Calculated properties

Pb2AlNbO6 [Pmm2], -1.5% biaxial strain in the (001) plane by PET-MAD-S 1.6 (machine-learned potential) => volume per atom 12.2 Å^3/atom
trigonal S2 Te2 V1 W1 [P3m1], +4.5% (0001) biaxial strain, out-of-plane dimension fixed by r2SCAN+rVV10 => net spin moment 0.18 μB per atom
tetragonal Co1 In3 Sm1 [P4/mmm] by DFT-PBE => ΔE_f -0.22 eV per atom
tetragonal Cs3 O8 Ta1 [I-42m], -1.5% equibiaxial strain in (110) by DFT-r2SCAN => E(ε) − E(0) 1.509 meV per atom, mean in-plane stress (negative in compression) -0.672 GPa
monoclinic F2 Fe1 O2 Sb1 [C2/c], -1% equibiaxial strain in (100) by DFT-r2SCAN => net spin moment 0.00 μB per atom
monoclinic Au4 O3 S3 [C2], +2% equibiaxial strain in (001) by DFT (LDA) => volume per atom 16.6 Å^3/atom
zinc-blende aluminum nitride by DFT-HSE06 => calculated energy band gap 4.55 eV [experimental value: band gap = 5.34 eV (zinc blende, indirect)]
rhombohedral N2 Na1 Ta1 [R-3m], in the CuTaN2 lattice by DFT-PBEsol => harmonic mean of the directional hole effective masses 0.829 m₀
fluorite-type strontium fluoride, +2% equibiaxial strain in (110) by DFT-PBEsol => lowest ω_opt(Γ) (< 0 if imaginary) 190.2 cm^-1, average electronic part of the relative permittivity 2.264, n_∞ (orientational average) 1.505 [experimental value: unstrained SrF2 (Fm-3m): refractive index = 1.438 (at 538 nm); unstrained SrF2 (fluorite, Fm-3m): electronic permittivity = 2.07 (80 K)]
Heusler TiRu2Al by MACE-MPA-0 (machine-learned potential) => volume per atom 14.3 Å^3/atom
monoclinic Ge1 Si1 Sn2 [P21/m] by DFT-r2SCAN => lowest ω_opt(Γ) (< 0 if imaginary) 47.64 cm^-1
hexagonal lanthanum oxide [P-3m1], uniaxial strain ∥ [0001]: +1% by PBE+D3(BJ) => volume per atom 16.4 Å^3/atom [experimental value: unstrained La2O3 (Ia-3): volume = 18.62 Å³/atom (diffraction)]
hexagonal Ba3 Mn2 N6 Sr3 [P-6], +4.5% equibiaxial strain in (0001) by PET-OMat-S (machine-learned potential) => E(ε) − E(0) 4.321 meV per atom, mean in-plane stress (negative in compression) 0.516 GPa
cubic Au3 Cd1 [Fm-3m] by DFT-r2SCAN (remark: without LO-TO splitting) => maximum zone-center phonon frequency (no LO-TO splitting) 127 cm^-1
Co2Al5 [P63/mmc], +0.8% biaxial strain in the (0001) plane by DFT-PBEsol => unit cell dimension a 7.670 angstrom, length of lattice vector c 7.493 angstrom, density ρ 4.398 g/cm3, average nearest-neighbor distance ⟨d_NN⟩ 2.378 angstrom, shortest center-to-vertex distance in the Al coordination polyhedron 2.333 angstrom, longest Al–neighbour distance in the first coordination sphere 3.093 angstrom [experimental value: unstrained Co2Al5 (D8_11, P63/mmc): a = 7.656, c = 7.593 Å; unstrained Co2Al5 (P63/mmc): density = 4.329 g/cm³ (X-ray)]
cubic As1 Ge1 Pt1 [F-43m] by DFT-PBE => C44 20.93 GPa, Hill-averaged Poisson ratio 0.402, longitudinal sound speed in the polycrystalline material 3.937 km s⁻¹, transverse elastic wave velocity in the polycrystal 1.592 km s⁻¹, Debye characteristic temperature from elastic data 200.3 K